First-principles data

MgHfPd2 (Fm-3m) / hybrid DFT (HSE06) (remark: without LO-TO splitting) / highest phonon wavenumber at q = 0 (without LO–TO splitting) 261 1/cm
beta-Sn (I41/amd), +1% biaxial strain in the (110) plane / DFT-LDA (remark: without LO-TO splitting) / highest phonon wavenumber at q = 0 (without LO–TO splitting) 134 1/cm; vs observed: unstrained Sn (beta-Sn, body-centred tetragonal, I41/amd): highest zone-centre phonon 125.1 cm⁻¹ (300 K, Raman scattering)
In4NAs3 (P3m1, #156), at 1.5 GPa / DFT (r2SCAN) (remark: without LO-TO splitting) / highest phonon wavenumber at q = 0 (without LO–TO splitting) 509 1/cm
blue gold (AuIn2) / DFT-LDA (remark: without LO-TO splitting) / highest phonon wavenumber at q = 0 (without LO–TO splitting) 139 1/cm
NbTi2InB (P4/mmm, #123) / PET-OMat-S (machine-learned potential) (remark: without LO-TO splitting) / highest phonon wavenumber at q = 0 (without LO–TO splitting) 677 1/cm
Ge2N2O (Cmc21, #36), -2% uniaxial strain along [010] / DFT (PBEsol) (remark: without LO-TO splitting) / highest phonon wavenumber at q = 0 (without LO–TO splitting) 879 1/cm
ordered Ga0.5Al0.5N (R3m, #160), +2% biaxial strain in the (10-10) plane / DFT (r2SCAN) (remark: without LO-TO splitting) / highest phonon wavenumber at q = 0 (without LO–TO splitting) 769 1/cm
Y2HfN3 (P-3m1, #164) / hybrid DFT (HSE06) (remark: without LO-TO splitting) / highest phonon wavenumber at q = 0 (without LO–TO splitting) 523 1/cm
RbSrSb (P4/nmm, #129) / DFT (r2SCAN) (remark: without LO-TO splitting) / highest phonon wavenumber at q = 0 (without LO–TO splitting) 139 1/cm
rock-salt ZnO (Fm-3m, #225) / DFT (PBEsol) (remark: without LO-TO splitting) / highest phonon wavenumber at q = 0 (without LO–TO splitting) 238 1/cm; vs observed: ZnO (P63mc): highest zone-centre phonon 552 cm⁻¹ (the silent B1 mode, at 10 K, by inelastic neutron scattering, on a single crystal)
V4Pt (C2/m, #12) / DFT (r2SCAN) (remark: without LO-TO splitting) / highest phonon wavenumber at q = 0 (without LO–TO splitting) 287 1/cm
Cs2KRhH6 (Fm-3m) / MACE-MPA-0 (machine-learned potential) (remark: without LO-TO splitting) / highest phonon wavenumber at q = 0 (without LO–TO splitting) 1779 1/cm
InMnGaF6 (P312, #149), +3% biaxial strain in the (0001) plane / PET-OMat-S (machine-learned potential) (remark: without LO-TO splitting) / highest phonon wavenumber at q = 0 (without LO–TO splitting) 459 1/cm
Au2Sb (Fm-3m, #225) / DFT (PBEsol) (remark: without LO-TO splitting) / highest phonon wavenumber at q = 0 (without LO–TO splitting) 124 1/cm
B2NP (R3m, #160), -0.75% biaxial strain in the (0001) plane / DFT (r2SCAN) (remark: without LO-TO splitting) / highest phonon wavenumber at q = 0 (without LO–TO splitting) 1087 1/cm
KIF2 (P63/mmc, #194), +3% biaxial strain in the (10-10) plane / HSEsol (remark: without LO-TO splitting) / highest phonon wavenumber at q = 0 (without LO–TO splitting) 480 1/cm
Ag2ZnPbS4 (I-4, #82), -0.5% biaxial strain in the (001) plane / PET-OMat-S (machine-learned potential) (remark: without LO-TO splitting) / highest phonon wavenumber at q = 0 (without LO–TO splitting) 277 1/cm
Ag2AuIn (F-43m, #216) / PET-MAD-S 1.6 (machine-learned potential) (remark: without LO-TO splitting) / highest phonon wavenumber at q = 0 (without LO–TO splitting) 128 1/cm
AgAlTe2 (P-4m2, #115) / PET-OMat-S (machine-learned potential) (remark: without LO-TO splitting) / highest phonon wavenumber at q = 0 (without LO–TO splitting) 328 1/cm
ScRhPtAu (Pmmm, #47) / PET-MAD-S 1.6 (machine-learned potential) (remark: without LO-TO splitting) / highest phonon wavenumber at q = 0 (without LO–TO splitting) 228 1/cm
LuCoIrGe2 (I-4m2) / PET-OMat-S (machine-learned potential) (remark: without LO-TO splitting) / highest phonon wavenumber at q = 0 (without LO–TO splitting) 296 1/cm
LuInGa2N4 (I-4) / DFT (r2SCAN) (remark: without LO-TO splitting) / highest phonon wavenumber at q = 0 (without LO–TO splitting) 638 1/cm
ordered Sn0.25Si0.75 (P-3m1, #164) / DFT (PBEsol) (remark: without LO-TO splitting) / highest phonon wavenumber at q = 0 (without LO–TO splitting) 466 1/cm
MgZnSeS (P1, #1), +2.4% biaxial strain in the (001) plane / DFT (r2SCAN) (remark: without LO-TO splitting) / highest phonon wavenumber at q = 0 (without LO–TO splitting) 342 1/cm